Computed values

We ran HSE12s on the (10-11) surface of Ag4Cu in R-3m, No. 166 (9.8 Å thick film) and found that its work function Φ is 4.1 eV.

When Se2Si in P-4m2, No. 115 is calculated with PET-OMat-S+D3(BJ) (machine-learned potential), the volume per atom is 24 Å³ per atom. Measurements on Se2Si (Ibam) find a volume of 28.28 Å³/atom (diffraction).

When the (10-10) surface of Al3PdZr2 in P6_3/mmc, No. 194 (13.9 Å thick film) is calculated with PET-OMat-S (machine-learned potential), the surface energy is 1.5 J m-2.

We ran PBEsol on the (100) surface of BaBiCdF in P4/nmm, No. 129 (9.3 Å thick film) and found that its calculated E_gap is 0.5 eV.

We ran r2SCAN on In2SnS5 in P1 and found that its calculated maximum gap around the Fermi energy is 1.837 eV and its calculated HOMO-LUMO gap is 1.837 eV.

We ran r2SCAN on B15Mg4Ni in P1, No. 1 (long dopant–dopant distance) (remark: doubtful: the reference from which the result counts may be unsound) and found that its pairwise interaction energy ΔE_int (positive = repulsive) is -1.164 eV.

We ran r2SCAN on the (110) surface of AgLaMgY in P4mm, No. 99 (7.9 Å thick film) and found that its surface energy is 1.0 J m-2.

When the (110) surface of CsS3V in P-1, No. 2 (9.9 Å thick film) is calculated with PBEsol, the mean nearest-neighbor separation is 2.374 Å, the geometric slab thickness excluding atomic radii is 9.348 Å and the smallest interatomic separation is 2.086 Å.

When copper substituting for silicon in SiTa2 in I4/mcm, No. 140 (1 out of 8) is calculated with r2SCAN+SOC, the ΔE_sub is 1.4 eV.

When the (311) surface of L12 AlPt3 (3.5 Å thick film) is calculated with HISS (remark: doubtful: it includes the strain energy of another functional's geometry), the surface energy is 2.2 J m-2.

We ran r2SCAN on a neutral platinum antisite on the zinc site (site 2 of 3) in InLa2Pt3Zn4 in P-4m2, No. 115 (relative to the pure elements, supercell of 30 atoms) and found that its E_f is -0.1 eV.

When the (10-10) surface of CuInLa in P-62m, No. 189 (6.4 Å thick film) is calculated with AM05, the calculated E_gap is 0.0 eV.